DFT results

Formula & Symmetry & Functional & Result & observed \\
\hline
CuYLa2 & P4mm, no. 99 & r²SCAN & worst-axis ρ0λ 85.4 ×10⁻¹⁶ Ω m² & - \\
Ga3Ba12O4 & Im-3, no. 204 & r2SCAN+rVV10 & ⟨q_Bader⟩(Ba) 1.02 e; ⟨q_Bader⟩(Ga) -2.08 e; ⟨q_Bader⟩(O) -1.49 e & - \\
Sn2Al3IrY3 & P-62m, no. 189 & r²SCAN & bulk modulus 88 GPa & - \\
Cs & P63/mmc & r²SCAN & mean atomic volume 124.5 Å^3/atom & Cs (Im-3m): volume = 111.66 Å³/atom (78 K, diffraction) \\